Simulation summary

With PBE, we obtain for BST50 (BaSrTi2O6) (#225) (+0.5% uniaxial strain along [110]) a theoretical minimum direct band gap of 1.775 eV. Experiment gives BaSrTi2O6 (alloy, Pm-3m) a smallest direct gap of 3.96 eV (film, optical transmittance).